{"compound": "(0001) InNbS₂ surface", "space_group": "P-6m2", "method": "r²SCAN", "workfunction [eV]": 3.79}
{"compound": "BaY2Si2O7F2", "space_group": "P-1", "method": "r²SCAN", "crystal density [g/cc]": 4.63, "E_compound − E_competing phases [meV atom⁻¹]": -6, "energy of cohesion [eV per atom]": 6.59}
{"compound": "Sc₃As₂S", "space_group": "Immm", "method": "r²SCAN", "crystal density [g/cc]": 4.47, "E_compound − E_competing phases [meV atom⁻¹]": -5, "energy of cohesion [eV per atom]": 5.26, "D(EF) [per eV per atom]": 0.28}
{"compound": "Rb₂Zn₃S₄", "space_group": "Ibam", "method": "HSE06", "calculated minimum direct band gap [eV]": 3.92, "calculated electronic band gap Eg with SOC included [eV]": 3.90}
{"compound": "MgMnTi₂O₆", "space_group": "R3", "system": "neutral V_O", "method": "r2SCAN+U", "vacancy-induced Δμ_tot [Bohr magnetons]": 0.00}
{"compound": "EuLu₂O₄", "space_group": "Pnma", "method": "r²SCAN", "calculated energy gap [eV]": 0.33}
{"compound": "cubic niobium-three-tin", "observed": "volume 18.49 Å³/atom (diffraction)", "method": "r²SCAN", "V/N [Å³/atom]": 18.6}
{"compound": "ZnGaAlO₄", "space_group": "Imma", "system": "neutral V_O", "method": "r2SCAN with the RPA's correction", "RPA-corrected oxygen vacancy formation energy [eV]": 5.67}